TiNbAu in P4/nmm, neutral Au-on-Ti antisite, 24-atom cell, from the pure elements / r²SCAN+SOC (remark: doubtful: it includes the strain energy of another functional's geometry) / defect formation energy 0.9 eV
rhombohedral Al<sub>4</sub>As<sub>4</sub>InSb in No. 160, neutral interstitial Cu, 40-atom cell / HSE / theoretical widest gap near the Fermi level 0.389 eV / theoretical gap between filled and empty levels 0.000 eV
tetragonal Al<sub>3</sub>Ir<sub>2</sub>Mn in No. 123 / HSE / density of states within about 0.4 eV of the Fermi level 0.244 states/eV per atom / spin polarisation near the Fermi level -53.07 % / largest spin moment on one atom 3.679 μB
orthorhombic CoHf<sub>2</sub>Zr in No. 36 / OFR2 (remark: doubtful: it includes the strain energy of another functional's geometry) / energy of mixing from Zr3Co and Hf3Co in the Cmcm structure 5.136 meV/atom
cementite-type CCr<sub>3</sub>(010) surface, 6.6 Å film / GGA-PBEsol / surface energy 3.8 J/m²
Au4AgSn, (010) film, about 13 Å thick (on the ordered crystal's own axes) / TASK / work function 4.5 eV
monoclinic NiOsSi<sub>4</sub>Y<sub>2</sub> in No. 6 / GGA-PBEsol / volume 17 Å³ per atom
Sb6SeTe8 in C2/m / PET-OMat-S+D3(BJ) (machine-learned potential) / shear modulus (Hill average) 14.99 GPa / Young's modulus (Hill average) 37.97 GPa / Poisson's ratio (Hill average) 0.266
tetragonal Hf<sub>4</sub>Rh<sub>3</sub>Ru in No. 139 / PET-MAD-S 1.6 (machine-learned potential) / bulk modulus 155 GPa
trigonal Ga<sub>2</sub>Y<sub>3</sub>Zn(10-10) surface in No. 164, 4.3 Å film / r²SCAN / work function 3.2 eV
tetragonal Nb<sub>5</sub>Te<sub>4</sub> in No. 87, B substituting for Te, 1 in 12 / r²SCAN / lattice constant a 10.29 Å / lattice constant c 3.689 Å / mean distance from the doped site to its 6 nearest neighbours 2.422 Å / change in volume per atom -2.354 %
Ca2CdSb2 in Pnma, (010) surface, 4.6 Å film / GGA-PBEsol / electron affinity 3.5 eV
tetragonal Ga<sub>2</sub>PdSrZn in No. 119 / PET-OMat-S (machine-learned potential) (remark: without LO-TO splitting) / top optical phonon 185 cm⁻¹
tetragonal Ca<sub>2</sub>YZn<sub>3</sub>(110) surface in No. 123, 10.1 Å film / r²SCAN / surface energy 0.9 J/m²
tetragonal As<sub>2</sub>Cd in No. 98, Fe substituting for As, 1 in 16 / DSH / theoretical widest gap near the Fermi level 0.671 eV / theoretical gap between filled and empty levels 0.671 eV / net spin moment of the cell 3 μB / largest spin moment on one atom 3.446 μB [experiment: undoped As2Cd (I4122): band gap = 1.0 eV (298 K)]
rhombohedral Au<sub>3</sub>CsK<sub>2</sub>Sb<sub>2</sub> in No. 166, Ba substituting for Cs, 1 in 4 / PBEsol+D3(BJ) (remark: doubtful: it includes the strain energy of another functional's geometry) / substitution energy -0.5 eV
monoclinic Hg<sub>5</sub>SeTe<sub>4</sub>(010) surface in No. 8, 4.6 Å film / GGA-PBEsol / electron affinity 3.8 eV
cubic Cu<sub>3</sub>Si(111) surface in No. 221, 4.2 Å film / HSE (remark: doubtful: it includes the strain energy of another functional's geometry) / surface energy 1.0 J/m²
tetragonal CaLaRh<sub>2</sub> in No. 123, neutral Rh vacancy defect, 32-atom cell / r²SCAN / density of states within about 0.4 eV of the Fermi level 0.428 states/eV per atom
NbAu in Cmme, (100) surface, 5.4 Å film / HSE / theoretical band gap 0.0 eV
monoclinic F<sub>8</sub>Ni<sub>2</sub>Pt(001) surface in No. 12, 8.3 Å film / LDA+U (remark: not the ground state) / largest spin moment on one atom 1.788 μB
rhombohedral Co<sub>5</sub>CuNi(11-20) surface in No. 160, 3.7 Å film / r²SCAN / mean distance to the nearest neighbour 2.309 Å / distance between the film's outermost nuclei 2.421 Å / shortest distance between two atoms 2.202 Å
orthorhombic Ca<sub>2</sub>PdPt<sub>3</sub>Si<sub>4</sub> in No. 21, neutral Pt interstitial, 30-atom cell / r²SCAN / largest shift of a host atom 2.385 Å
tetragonal La<sub>4</sub>Sb<sub>2</sub>Sn in No. 122, Ga substituting for Sn, 1 in 4 / MACE-MPA-0 (machine-learned potential) / substitution energy 0.7 eV
monoclinic Ga<sub>4</sub>Se<sub>3</sub>Te in No. 11, As substituting for Te, 1 in 4 / r²SCAN+D3(BJ) / lattice constant a 6.638 Å / lattice constant b 3.842 Å / lattice constant c 16.01 Å / mean distance from the doped site to its 3 nearest neighbours 2.399 Å / change in volume per atom -2.558 %
NaICl2 in P63/mmc / PET-MAD-S 1.6 (machine-learned potential) / energy of formation -1.2 eV per atom
orthorhombic KO<sub>5</sub>RuSr<sub>2</sub> in No. 71 / GGA-PBEsol (remark: not the ground state) / longitudinal speed of sound in a polycrystal 5.363 km/s / transverse speed of sound in a polycrystal 2.864 km/s / elastic Debye temperature 387.9 K
orthorhombic Ag<sub>2</sub>InMg<sub>8</sub>(010) surface in No. 44, 21.3 Å film / HISS / density of states within about 0.2 eV of the Fermi level 0.306 states/eV per atom
monoclinic S<sub>10</sub>Ti<sub>2</sub>Zr<sub>3</sub> in No. 12, ultrathin sheet, 2 layers / HSE06+D3(BJ) / theoretical smallest direct gap 1.412 eV
6H-I<sub>2</sub>Pb in No. 156, ultrathin sheet, 2 layers / PBE0@PBE / theoretical smallest direct gap 3.870 eV [experiment: I2Pb (R-3m): band gap = 2.8 eV (film, 2 layers, scanning tunnelling spectroscopy)]
Ba2Au3 in R-3m, (10-11) surface, 12.2 Å film / WC (remark: doubtful: it includes the strain energy of another functional's geometry) / surface energy 0.8 J/m²
Pd3Tl2SeS in R3m / r²SCAN / density of states within about 0.4 eV of the Fermi level 0.522 states/eV per atom / shear modulus (Hill average) 16.01 GPa / Young's modulus (Hill average) 43.95 GPa / energy of mixing from Pd3Tl2Se2 and Pd3Tl2S2 in the R-3m structure 1.360 meV/atom / Poisson's ratio (Hill average) 0.373 / longitudinal speed of sound in a polycrystal 2.866 km/s